With DFT-PBEsol, we obtain for niobium monophosphide in I4_1md a length of lattice vector a of 3.317 Å, a c-axis lattice parameter of 11.30 Å, a mass per unit volume of 6.616 g/cc, a mean distance to the closest neighbouring atom of 2.518 Å and a minimum distance between any two atoms of 2.518 Å. As measured, it has a = 3.331, c = 11.365 Å and a density of 6.48 g/cm³ (β).
Calculations on Ti substituting for V in SbVSe4 in P-6m2 (under +2% of biaxial strain in the (0001) plane (on the ordered crystal's own axes), 1 in 4) with rev-vdW-DF2 yield a length of lattice vector a of 3.538 Å, a c-axis lattice parameter of 12.91 Å, an average of the 6 shortest interatomic distances from the doping site of 2.598 Å and a relative change in mean atomic volume of -0.475 %.
Calculations on alpha-germanium(II) telluride in R3m with DFT-PBE yield a length of lattice vector a of 4.219 Å and a c-axis lattice parameter of 10.86 Å. When GeTe (R3m) is measured, a = 4.16, c = 10.677 Å (powder XRD).
With DFT-r2SCAN, we obtain for Bi_Sb (site 1 of 2) in GST225 in Cm (substituted fraction x = 1/8) a length of lattice vector a of 13.59 Å, a b of 6.099 Å, a c-axis lattice parameter of 9.607 Å, an average of the 6 shortest interatomic distances from the doping site of 3.150 Å and a relative change in mean atomic volume of 0.745 %.
With DFT-r2SCAN, we obtain for La substituting for Th in ThWB4 in Cmmm (1 in 4) a length of lattice vector a of 7.531 Å, a b of 9.682 Å, a c-axis lattice parameter of 3.757 Å, an average of the 18 shortest interatomic distances from the doping site of 2.927 Å and a relative change in mean atomic volume of 0.404 %.
With PBE+D3(BJ), we obtain for Ge_Ga (next to 1 In and 3 Se) in Ga3 In1 S2 Se2 in P3m1 (8.33% Ge doping) a length of lattice vector a of 3.766 Å, a c-axis lattice parameter of 15.90 Å, an average of the 4 shortest interatomic distances from the doping site of 2.588 Å and a relative change in mean atomic volume of 0.563 %.
Calculations on Mn_W in wolfram in Im-3m (substituted fraction x = 1/32) with DFT-PBEsol yield a length of lattice vector a of 3.146 Å, an average of the 8 shortest interatomic distances from the doping site of 2.708 Å and a relative change in mean atomic volume of -0.719 %.
With r²SCAN+D3(BJ), we obtain for Pt4Se5Te3 in P3m1 a length of lattice vector a of 3.858 Å and a c-axis lattice parameter of 20.66 Å.
Calculations on C1 Ge1 Si2 in P6_3mc with DFT-PBEsol yield a length of lattice vector a of 3.436 Å and a c-axis lattice parameter of 11.86 Å.
Calculations on ordered Mg0.75Zn0.25O in Pmmm with DFT-PBEsol yield a length of lattice vector a of 2.993 Å, a b of 4.225 Å and a c-axis lattice parameter of 5.974 Å.
Calculations on hafnium(IV) oxide in P4_2/nmc ((001) biaxial strain, ε∥ = +1%) with DFT-PBE yield a length of lattice vector a of 3.639 Å and a c-axis lattice parameter of 5.201 Å.
With rev-vdW-DF2, we obtain for Sc_W in ordered W0.5Mo0.5Se2 in P-6m2 (substituted fraction x = 1/4) a length of lattice vector a of 3.348 Å, a c-axis lattice parameter of 12.92 Å, an average of the 6 shortest interatomic distances from the doping site of 2.619 Å and a relative change in mean atomic volume of 1.743 %.
Calculations on Bi_Pb in Pb1 S1 Se1 Sn1 in R3m (substituted fraction x = 1/7) with DFT-PBEsol yield a length of lattice vector a of 4.180 Å, a c-axis lattice parameter of 20.59 Å, an average of the 6 shortest interatomic distances from the doping site of 2.920 Å and a relative change in mean atomic volume of -0.124 %.
With DFT-r2SCAN, we obtain for In5NAs4 in Cm a length of lattice vector a of 7.226 Å, a b of 4.172 Å and a c-axis lattice parameter of 17.26 Å.
Calculations on Pb_Ga (site 2 of 2) in ordered In0.5Ga0.5Se in P3m1 (substituted fraction x = 1/8) with PBE+D3(BJ) yield a length of lattice vector a of 3.946 Å, a c-axis lattice parameter of 16.26 Å, an average of the 4 shortest interatomic distances from the doping site of 2.845 Å and a relative change in mean atomic volume of 2.478 %.
Calculations on Ag_Zn in Pb1 Zn1 in Pm-3m (substituted fraction x = 1/16) with DFT-r2SCAN yield a length of lattice vector a of 3.612 Å, an average of the 8 shortest interatomic distances from the doping site of 3.158 Å and a relative change in mean atomic volume of 0.152 %.